| compound | space group | measured | functional | volume by a learned potential, on a structure that it relaxed and DFT didn't [Å³ per atom] | formation energy by a learned potential, on a structure that it relaxed and DFT didn't [eV per atom] | energy above rivals by a learned potential, on a structure that it relaxed and DFT didn't [meV per atom] |
|---|---|---|---|---|---|---|
| KBaC3 | I213 | - | a learned potential, on a structure that the potential relaxed and DFT didn't | 21.46 | -0.036 | 86 |
| HfTaC2 | P6_3/mmc | - | a learned potential, on a structure that the potential relaxed and DFT didn't | 11.65 | -0.903 | 66 |
| V9TlSn7Sb4 | P6/mmm | - | a learned potential, on a structure that the potential relaxed and DFT didn't | 21.64 | -0.137 | 63 |
| Hf15TaNi31InAl16 | Pm | - | a learned potential, on a structure that the potential relaxed and DFT didn't | 14.01 | -0.595 | 40 |
| SrTaN2 | R-3m | - | a learned potential, on a structure that the potential relaxed and DFT didn't | 13.05 | -1.133 | 112 |
| Hf3Os4Sn | Im-3m | - | a learned potential, on a structure that the potential relaxed and DFT didn't | 16.79 | -0.524 | 20 |
| HfFeCo2 | Fm-3m | - | a learned potential, on a structure that the potential relaxed and DFT didn't | 13.59 | -0.188 | 93 |
| Ti9V5P7Te14 | P3c1 | - | a learned potential, on a structure that the potential relaxed and DFT didn't | 21.76 | -0.803 | 58 |
| LaY3Hf2Ta2N10 | Amm2 | - | a learned potential, on a structure that the potential relaxed and DFT didn't | 13.02 | -1.620 | 47 |
| PdPtCdPb | Cmcm | - | a learned potential, on a structure that the potential relaxed and DFT didn't | 18.42 | -0.297 | 53 |
| Nd4ZnP4Te5 | I-4 | - | a learned potential, on a structure that the potential relaxed and DFT didn't | 26.35 | -1.045 | 205 |
| Ir2ZnB2 | I4/mmm | volume 11.08 Å³/atom (diffraction) | a learned potential, on a structure that the potential relaxed and DFT didn't | 10.93 | -0.226 | 86 |
| NaCu2VO5 | P4mm | - | a learned potential, on a structure that the potential relaxed and DFT didn't | 13.79 | -1.496 | 179 |
| Cu2HgSnTe4 | P212121 | - | a learned potential, on a structure that the potential relaxed and DFT didn't | 29.48 | -0.169 | 38 |
| PdSbAs | Pnma | - | a learned potential, on a structure that the potential relaxed and DFT didn't | 21.41 | -0.258 | 146 |
| Cs3Zn2As2 | R-3m | - | a learned potential, on a structure that the potential relaxed and DFT didn't | 36.65 | -0.424 | 76 |
| SrGdScZrS6 | Pmc21 | - | a learned potential, on a structure that the potential relaxed and DFT didn't | 21.49 | -2.141 | 74 |
| BiCu23GaAs7S32 | P-42m | - | a learned potential, on a structure that the potential relaxed and DFT didn't | 18.45 | -0.270 | 58 |
| ErBeAl | P63mc | - | a learned potential, on a structure that the potential relaxed and DFT didn't | 18.17 | -0.308 | 55 |
| K16Mo7O29 | P1 | - | a learned potential, on a structure that the potential relaxed and DFT didn't | 19.08 | -2.136 | 52 |
| Sc4Ti8C11 | P2/m | - | a learned potential, on a structure that the potential relaxed and DFT didn't | 11.28 | -0.759 | 69 |
| Na7PO6 | P2_12_12_1 | - | a learned potential, on a structure that the potential relaxed and DFT didn't | 13.16 | -1.978 | 46 |
| RuB2 | R-3m | RuB2 (Pmmn): volume 8.97 Å³/atom (diffraction) | a learned potential, on a structure that the potential relaxed and DFT didn't | 8.84 | -0.198 | 73 |
| La7Ni8ScO32 | P1 | - | a learned potential, on a structure that the potential relaxed and DFT didn't | 12.36 | -1.881 | 221 |
| Ti2TlN | P-3m1 | - | a learned potential, on a structure that the potential relaxed and DFT didn't | 14.90 | -0.890 | 155 |
| ScTi7Mo6Pt2B16 | Pmmm | - | a learned potential, on a structure that the potential relaxed and DFT didn't | 10.32 | -0.834 | 30 |
| HfOS | Pca21 | - | a learned potential, on a structure that the potential relaxed and DFT didn't | 15.30 | -2.535 | 339 |
| Y11Ta4MoO28 | P1 | - | a learned potential, on a structure that the potential relaxed and DFT didn't | 12.96 | -3.647 | 38 |
| LaGe | P-62m | LaGe (Cmcm): volume 26.46 Å³/atom (diffraction) | a learned potential, on a structure that the potential relaxed and DFT didn't | 29.68 | -0.838 | 80 |
| GdSn3V8O27F | R-3 | - | a learned potential, on a structure that the potential relaxed and DFT didn't | 17.50 | -2.307 | 101 |
| Hf16Ni31InAl16 | I-43m | - | a learned potential, on a structure that the potential relaxed and DFT didn't | 14.05 | -0.604 | 41 |
| AuBi | Cmcm | - | a learned potential, on a structure that the potential relaxed and DFT didn't | 25.11 | 0.109 | 109 |